When AgBO2 (C2/c) is calculated with MACE-MPA-0+D3(BJ) (machine-learned potential), the volume is 12.4 Å³/atom. When Ti2SiC (P4/mmm) (-0.5% uniaxial strain along [100]) is calculated with MS1, the volume is 13.3 Å³/atom. We ran DFT-r2SCAN on AlAs3GaIn (P3m1) and found that its volume is 24.6 Å³/atom. We ran PET-MAD-S 1.6 (machine-learned potential) on AgF5Fr (C2/m) (-1% (010) biaxial strain) and found that its volume is 18.1 Å³/atom. When TlAlPAs (Cc) is calculated with rev-vdW-DF2, the volume is 25.7 Å³/atom. We ran DFT-r2SCAN on BeCaSSe (P3m1) and found that its volume is 23.4 Å³/atom. When beta-Si3N4 (P63/m) is calculated with r2SCAN+rVV10, the volume is 10.4 Å³/atom. In experiments on Si3N4 (P63/m), the volume is 10.39 Å³/atom (150 K, diffraction). When AuNi4Zr (F-43m) is calculated with HISS, the volume is 12.8 Å³/atom. When Ga4Sb3P (P-43m) (-4.5% uniaxial strain along [111]) is calculated with DFT (LDA), the volume is 25.2 Å³/atom. We ran DFT-PBEsol on GeSi2 (Imma) (-1% axial strain in the [010] direction) and found that its volume is 20.7 Å³/atom. When HgS2Se2Zn3 (R3m) is calculated with DFT-PBEsol, the volume is 22.3 Å³/atom. When SSeZr (Cm) is calculated with SevenNet-0+D3(BJ) (machine-learned potential), the volume is 23.3 Å³/atom. We ran r2SCANh on Na2POF5 (Imm2) and found that its volume is 14.4 Å³/atom. We ran r2SCAN+SOC on GeHfSe (P4/nmm) and found that its volume is 18.8 Å³/atom. Experimentally, GeHfSe (P4/nmm) has a volume of 18.61 Å³/atom (diffraction). We ran DFT-r2SCAN on Cs2I4Se (I4/mmm) (-1.5% (001) biaxial strain) and found that its volume is 51.9 Å³/atom. When BaGaPtSn2 (Fmm2) is calculated with DFT-r2SCAN, the volume is 25.2 Å³/atom.